compound & symmetry & system & lab value & theory & remark & result \\
\hline
trigonal V$_{3}$Se$_{4}$Te$_{2}$ & P3m1 & FM state & - & LDA & - & near-Fermi-level density of states (DOS, window half-width ≈ 0.4 eV) 0.755 states/eV per atom; spin polarization around the Fermi energy -9.17 %; largest local magnetic moment (spin contribution) 0.654 μB \\
tetragonal BaVNiAs$_{2}$ & I$\bar{4}$m2 & magnetic configuration: parallel & - & SOGGA & - & near-Fermi-level density of states (DOS, window half-width ≈ 0.4 eV) 0.584 states/eV per atom; spin polarization around the Fermi energy 39.16 %; largest local magnetic moment (spin contribution) 1.102 μB \\
orthorhombic TaNb$_{2}$MoS$_{8}$ & Pmm2 & +0.5% [100] uniaxial strain & - & HSE06+D3(BJ) & - & near-Fermi-level density of states (DOS, window half-width ≈ 0.4 eV) 0.373 states/eV per atom \\
tetragonal Co$_{4}$Si & I4/m & FM state & - & PBEsol & - & near-Fermi-level density of states (DOS, window half-width ≈ 0.4 eV) 1.316 states/eV per atom; spin polarization around the Fermi energy -31.47 %; largest local magnetic moment (spin contribution) 1.040 μB \\
orthorhombic Zr$_{3}$Bi$_{2}$Sn & Cmcm & - & - & r2SCAN+SOC & - & near-Fermi-level density of states (DOS, window half-width ≈ 0.4 eV) 0.733 states/eV per atom \\
monoclinic CoIrPt$_{4}$Al$_{8}$ & C2/m & - & - & PBEsol & - & near-Fermi-level density of states (DOS, window half-width ≈ 0.4 eV) 0.202 states/eV per atom \\
trigonal TaMoSi$_{2}$C$_{4}$ & P3m1 & P3m1 ordering, 30% unlike pairs & - & r2SCAN & - & near-Fermi-level density of states (DOS, window half-width ≈ 0.4 eV) 0.400 states/eV per atom; ΔE relative to the P3m1 ordered structure (20% unlike pairs) 59.54 meV/atom \\
tetragonal Pu$_{2}$InGe & P4/mmm & - & - & PBEsol & not the ground state & near-Fermi-level density of states (DOS, window half-width ≈ 0.4 eV) 2.349 states/eV per atom; elastic modulus C$_{11}$ 99.86 GPa; elastic modulus C$_{12}$ 35.99 GPa; elastic modulus C$_{13}$ 64.79 GPa; elastic modulus C$_{33}$ 125.7 GPa; elastic modulus C$_{44}$ 66.68 GPa \\
orthorhombic BaCoBi$_{2}$ & Cmcm & FM state & - & PBEsol & - & near-Fermi-level density of states (DOS, window half-width ≈ 0.4 eV) 0.769 states/eV per atom; spin polarization around the Fermi energy -14.51 %; largest local magnetic moment (spin contribution) 0.352 μB \\
rhombohedral ordered Zr$_{0.75}$Ti$_{0.25}$Te$_{2}$ & R$\bar{3}$m & P = 1 GPa & - & r2SCAN & doubtful & near-Fermi-level density of states (DOS, window half-width ≈ 0.4 eV) 0.304 states/eV per atom \\
tetragonal Sr$_{3}$Fe$_{2}$O$_{4}$F$_{2}$ & I4/mmm & - & - & PBEsol & - & near-Fermi-level density of states (DOS, window half-width ≈ 0.4 eV) 0.386 states/eV per atom; spin polarization around the Fermi energy -60.30 %; VRH shear modulus G 42.11 GPa; isotropic Young's modulus in the Voigt–Reuss–Hill (VRH) scheme 109.8 GPa; elastic modulus C$_{11}$ 188.4 GPa; elastic modulus C$_{12}$ 32.25 GPa \\
monoclinic copper germanium sulphide & Cm & Cm ordered phase & - & AM05 & - & near-Fermi-level density of states (DOS, window half-width ≈ 0.4 eV) 0.364 states/eV per atom \\
orthorhombic manganese aluminum germanide & Pmmn & magnetic configuration: parallel & MnAlGe (Cu2Sb type, P4/nmm): ordered moment = 1.7 μB (for Mn, M(I) site) & LDA & - & near-Fermi-level density of states (DOS, window half-width ≈ 0.4 eV) 0.638 states/eV per atom; spin polarization around the Fermi energy -47.23 %; largest local magnetic moment (spin contribution) 1.561 μB \\
cubic AgCo$_{4}$MnSe$_{8}$ & F$\bar{4}$3m & - & - & HSE06 & - & near-Fermi-level density of states (DOS, window half-width ≈ 0.4 eV) 0.191 states/eV per atom; spin polarization around the Fermi energy 40.26 %; largest local magnetic moment (spin contribution) 4.295 μB \\
AuCu3-type UPb$_{3}$ & Pm$\bar{3}$m & - & ordered moment = 1.7 μB (polycrystal, for U, 4.2 K, powder neutron diffraction) & r2SCAN & - & near-Fermi-level density of states (DOS, window half-width ≈ 0.4 eV) 1.441 states/eV per atom; largest local magnetic moment (spin contribution) 2.812 μB \\
tetragonal Zr$_{4}$Co$_{3}$NiSi$_{4}$ & I$\bar{4}$2m & (001) plane strained biaxially by +1.5%, remaining dimensions unchanged & - & PBEsol & - & near-Fermi-level density of states (DOS, window half-width ≈ 0.4 eV) 1.154 states/eV per atom; E$_{strain}$ 7.397 meV/atom; average in-plane normal stress (+ tensile, − compressive) 5.027 GPa \\